Computed values

Calculations on GaAlBN3 in P3m1 with PET-OMAD-S (machine-learned potential) yield a lowest ω_opt(Γ) (< 0 if imaginary) of 147.8 cm-1.

With RPBE, we obtain for trirutile-type Li2MoF6 (remark: doubtful: it includes the strain energy of another functional's geometry) an E_f of -2.58 eV atom⁻¹.

Calculations on MoW6Co in P-6m2, hexagonal with MACE-MPA-0 (machine-learned potential) yield a volume per atom of 15.6 Å³ per atom.

With DFT (PBEsol), we obtain for MnBiS2Cl in C2/m, monoclinic an E_f of -0.62 eV atom⁻¹.

In experiments on Pt (Fm-3m), the bulk modulus is 274.1 GPa (single crystal, 300 K, inelastic X-ray scattering). Calculations on Pt in Fm-3m, cubic with DFT (r2SCAN) yield a K0 of 272 GPa.

Calculations on Ti4CrN5 in R-3m, rhombohedral (under 12 GPa) with WC yield a near-Fermi-level density of states (DOS, window half-width ≈ 0.2 eV) of 0.420 states/eV per atom, a spin polarization near the Fermi level of -0.93 % and a maximum atom-resolved spin moment of 1.829 Bohr magnetons.

Experimentally, Si3N4 (P31c) has an optical gap of 5.6 eV (powder, diffuse reflectance edge). Calculations on alpha-Si3N4 in P31c with HSE06@PBE yield a calculated minimum direct energy gap of 6.166 eV.

With TPSS, we obtain for VFe2Be in Fm-3m, cubic a net magnetization of 0.22 μB per atom.

Calculations on InGaNAs in R3m with DFT (PBEsol) yield an E_f of -0.08 eV atom⁻¹.

With DFT (PBEsol), we obtain for T′-La2PdO4 in I4/mmm an E_f of -2.37 eV atom⁻¹.

With DFT (PBEsol), we obtain for B4N3As in Pmm2, orthorhombic ((100) biaxial strain, ε = -0.5%) a near-Fermi-level density of states (DOS, window half-width ≈ 0.2 eV) of 0.041 states/eV per atom, a strain energy of 0.979 meV atom⁻¹ and an average in-plane stress (tensile positive) of -3.498 GPa.

Calculations on Hf2ZrNbO8 in Pmm2 with PET-OMAD-S (machine-learned potential) yield a volume per atom of 10.8 Å³ per atom.

Calculations on MnNi in Amm2 with optB88-vdW (remark: doubtful: the average over energy may be far from the value at the Fermi level itself, and can even change the other way) yield a near-Fermi-level density of states (DOS, window half-width ≈ 0.4 eV) of 1.283 states/eV per atom.

With DFT (PBEsol), we obtain for Zr2SiN4 in I-42d, tetragonal a ρ_calc of 5.072 g/cm^3, a mean nearest-neighbor separation of 1.841 angstrom, a lattice constant a of 7.248 angstrom, a lattice parameter c of 6.645 angstrom and a mean Zr-site bond distance (CN = 4) of 2.123 angstrom.

Calculations on Mo2Se3Te in P3m1 (-1.6% biaxial strain in the (0001) plane) with PET-MAD-S 1.6+D3(BJ) (machine-learned potential) yield a volume per atom of 21.3 Å³ per atom.

With Stillinger-Weber (force field), we obtain for Hg5S2Se2Te in I-4m2, tetragonal (Imm2 ordering, 57% unlike pairs) a volume per atom of 27.9 Å³ per atom.